DFT results

CsBr (Fm-3m, no. 225), with the lattice vectors of CsI
functional: GW (G₀W₀@PBE)
calculated min. direct gap: 6.682 eV
measured: unstrained CsBr (Pm-3m): band gap = 7.3 eV

ZrSiC2 (P3m1, no. 156)
functional: DFT-PBEsol
ΔHf: 0.0 eV/atom

zinc-blende ZnS (F-43m), +1.6% biaxial strain in the (001) plane
functional: DFT-PBEsol
remark: doubtful
strain component in the direction normal to (001): -1.996 %

face-centered cubic Ir
functional: DFT (r2SCAN)
average DOS within approximately ±0.2 eV of the Fermi level: 0.877 states/eV per atom
mean Fermi velocity ⟨vF⟩: 8.174 10⁵ m/s
intraband plasma frequency ωp (isotropic average): 10.80 eV
directionally averaged resistivity–mean free path product: 3.732 10⁻¹⁶ Ω m²
measured: Ir (Fm-3m): product of resistivity and mean free path = 3.8 10⁻¹⁶ Ω m² (film, 295 K, by Fuchs' model, Fuchs-Sondheimer fit of resistivity against thickness)

CdZn2SSe2 (I-4m2, no. 119), with the lattice vectors of MgZn2SSe2
functional: DFT-PBEsol
harmonic average of the effective mass of holes over crystal directions: 0.238 m₀

rock-salt SrO
functional: DFT-PBEsol
V/N: 17 Å^3/atom
measured: volume = 17.01 Å³/atom (diffraction)

alpha-Ta2C (P-3m1)
functional: DFT-PBE
average DOS within approximately ±0.4 eV of the Fermi level: 0.284 states/eV per atom

ScInN2 (P4/mmm, no. 123), under +5.4% shear between [001] and [110]
functional: DFT (r2SCAN)
calculated min. direct gap: 1.080 eV

Heusler HfPd2Al (Fm-3m, no. 225)
functional: DFT-PBEsol
remark: without LO-TO splitting
highest-frequency Γ mode without LO–TO splitting: 241 cm-1

HgZnS2 (P63mc, no. 186)
functional: PET-OMat-S (machine-learned potential)
ΔHf: -0.4 eV/atom

cubic BAs (F-43m)
functional: PBE0
calculated bandgap energy: 2.6 eV
measured: band gap = 1.82 eV (zincblende)

MoSi2-type Ti2Pd
functional: MACE-MPA-0 (machine-learned potential)
V/N: 16 Å^3/atom
measured: volume = 16.00 Å³/atom (diffraction)